DFT results

Formula & Space group & System & Theory & Remark & Calculated band gap [eV] & lab value \\
\hline
B2 KCl & Pm-3m & (110) surface, 13.6 Å film & HSE06@PBE & - & 5.47 & bulk KCl (phase not stated): band gap = 8.5 eV (77 K) \\
zinc-blende CdSe & F$\bar{4}$3m, No. 216 & - & HSE06@PBE & - & 1.32 & band gap = 1.7 eV (zincblende, 300 K) \\
InScO$_{3}$ (indium scandium oxide) & R3c, No. 161 & - & r2SCAN & - & 3.50 & - \\
ordered Sc$_{1.5}$In$_{1.5}$YN$_{4}$ & Pm, No. 6 & - & HSEsol & - & 1.84 & - \\
ordered Sn$_{0.5}$Ge$_{0.5}$Te$_{0.5}$Se$_{0.5}$ & P1, No. 1 & - & PBE & doubtful: the gap is so narrow that the bands may be crossed or inverted & 0.05 & - \\
TaNbP2 & P-6m2 & (11-20) surface, 8.2 Å film & PBE & - & 0.00 & - \\
ordered Sb$_{2}$Se$_{1.5}$Te$_{1.5}$ & P2/m, No. 10 & atomically thin sheet, thickness of 2 layers & r2SCAN & - & 0.34 & bulk Sb2Se1.5Te1.5 (alloy): optical gap = 0.09 eV (optical properties) \\
TiVO$_{4}$ (titanium vanadium oxide) & Pmn2$_{1}$, No. 31 & - & HSEsol & - & 2.43 & - \\
ordered BiSbSe$_{1.5}$Te$_{1.5}$ & Cm, No. 8 & - & HSE06@PBE & - & 0.45 & - \\
ordered Al$_{1.5}$In$_{0.5}$O$_{3}$ & R3, No. 146 & - & r2SCAN & - & 4.64 & - \\
InGaS3 & R3c & - & HSE06@PBE & - & 0.94 & InGaS3 (P61): band gap = 2.73 eV (imaging spectroscopic ellipsometry) \\
ordered W$_{0.5}$Mo$_{0.5}$GeSi (100) surface & C2/m, No. 12 & 4.0 Å thick layer & PBEsol & - & 0.00 & - \\